First-principles data

At the DFT (PBEsol) level, ZnTe (F-43m) (remark: without LO-TO splitting) shows a top optical phonon of 182 cm-1. In the lab, ZnTe (F-43m) shows a highest zone-centre phonon of 177 cm⁻¹ (zinc blende, single crystal, 300 K, off-resonance Raman).
At the optB88-vdW level, Sc<sub>4</sub>Se<sub>3</sub>S (Pm-3m) (remark: doubtful: it includes the strain energy of another functional's geometry) shows an energy of formation of -1.8 eV/atom.
At the DFT (PBEsol) level, Cr (Im-3m) (remark: doubtful) shows a density of states within about 0.4 eV of the Fermi level of 0.737 states/eV per atom, a shear modulus (Hill average) of 139.0 GPa, a Young's modulus (Hill average) of 358.5 GPa, an elastic constant C11 of 542.3 GPa, an elastic constant C12 of 154.7 GPa and an elastic constant C44 of 111.0 GPa. In the lab, Cr (Im-3m) shows a shear modulus of 115 GPa (polycrystal, 298 K), a Young's modulus of 279.1 GPa (293 K), a C11 of 350 GPa (single crystal, 293 K), a C12 of 67.8 GPa (bcc, single crystal, 298 K, adiabatic) and a C44 of 103 GPa (single crystal).
At the PW91 level, LaYS2 (P4/mmm) shows a density of states within about 0.4 eV of the Fermi level of 0.502 states/eV per atom.
According to DFT (PBEsol), wurtzite MgSe (P63mc) (at 3 GPa) (remark: without LO-TO splitting) has a top optical phonon of 309 cm-1.
According to GW (G0W0@PBE), hexagonal lithium peroxide (+3% biaxial strain parallel to (11-20)) has a calculated smallest direct gap of 5.121 eV. Measurements on unstrained LiO (P63/mmc) find an optical gap of 3.0 eV (powder, 295 K, UV/Vis diffuse reflectance).
At the PET-OMat-S (machine-learned potential) level, TiVCN (P3m1) shows a volume of 10 Å³/atom.
According to WC, AlCu (R-3m) has a density of states within about 0.2 eV of the Fermi level of 0.318 states/eV per atom and a mean Fermi velocity of 9.336 10⁵ m/s.
At the RPBE level, hcp magnesium (at 8 GPa) shows a volume of 20 Å³/atom. Measurements on Mg (P63/mmc) at ambient pressure find a volume of 23.79 Å³/atom (diffraction).
At the DFT (r2SCAN) level, rhombohedral BTO (R3m) (+1% biaxial strain parallel to (0001)) shows an energy relative to the unstrained cell of 2.238 meV/atom and a mean in-plane stress, positive in tension of 3.116 GPa.
At the PW91 level, HfZrC<sub>2</sub> (hafnium zirconium carbide) (I4<sub>1</sub>/amd) (remark: doubtful: it includes the strain energy of another functional's geometry) shows an energy of formation of -1.0 eV/atom.
At the DFT (PBEsol) level, 2H-AgInO2 (P63/mmc) shows a volume of 15 Å³/atom. Experimentally, AgInO2 (R-3m) has a volume of 14.63 Å³/atom (diffraction).
According to hybrid DFT (HSE06), BeZnS<sub>2</sub> (beryllium zinc sulfide) (P-4m2) has a calculated band gap of 4.1 eV.
According to LAK, wurtzite aluminum arsenide (P6<sub>3</sub>mc) has a mean electron mass of 0.33 m_e. In the lab, AlAs (F-43m) shows an electron mass of 0.71 m_e (low temperature).
According to PET-OMAD-S (machine-learned potential), YTi<sub>3</sub>N<sub>4</sub> (yttrium titanium nitride) (Pm-3m) has a transverse speed of sound in a polycrystal of 5.407 km/s and an elastic Debye temperature of 812.4 K.
At the DFT (r2SCAN) level, B2 TiRu (Pm-3m) shows an electron-phonon coupling constant λ of 0.130 and an electrons' mean free path at 300 K of 36.98 nm.
According to MS2, zinc-blende BeS (F-43m) (-1.5% uniaxial strain along [111]) has a volume of 14 Å³/atom.
At the DFT (PBEsol) level, platinum (Pt) (Fm-3m) shows an electron-phonon coupling constant λ of 0.544 and an electrons' mean free path at 300 K of 5.826 nm. As measured, Pt (Fm-3m) has an electron–phonon coupling constant of 0.6 (empirical, from tunnelling, Tc and specific heat).
According to rev-vdW-DF2, TaNi2 (I4/mmm) has a volume of 13 Å³/atom. Experimentally, TaNi2 (I4/mmm) has a volume of 13.11 Å³/atom (diffraction).
According to DFT (PBEsol), zinc-blende ZnS (-2.4% [111] uniaxial strain) has a volume of 19 Å³/atom. Experimentally, unstrained ZnS (F-43m) has a volume of 19.78 Å³/atom (diffraction).
According to PET-OMAD-S (machine-learned potential), zinc-blende ZnO (at 1.5 GPa) (remark: without LO-TO splitting) has a top optical phonon of 388 cm-1. As measured, ZnO (P63mc) at ambient pressure has a highest zone-centre phonon of 551.7 cm⁻¹ (single crystal, 10 K, inelastic neutron scattering).
According to HSE06@PBE, GaAl2N3 (I4/mmm) (+3% uniaxial strain along [100]) has a calculated band gap of 3.6 eV. In experiments on GaAl2N3 (alloy, P63mc), the band gap is 4.87 eV (film, optical transmittance and reflectance).
According to DFT (PBEsol), intermetallic CuWAl<sub>6</sub> (P4/mmm) has a density of states within about 0.2 eV of the Fermi level of 0.639 states/eV per atom, a shear modulus (Hill average) of 27.62 GPa, a Young's modulus (Hill average) of 76.96 GPa, an elastic constant C11 of 160.3 GPa, an elastic constant C12 of 118.3 GPa and an elastic constant C13 of 85.33 GPa.
According to DFT-LDA, CaCAs<sub>2</sub> (R-3m) has a hole mass (harmonic mean over directions) of 0.149 m_e, an elastic constant C11 of 34.74 GPa, an elastic constant C12 of 26.97 GPa, an elastic constant C13 of 32.70 GPa and an elastic constant C33 of 78.63 GPa.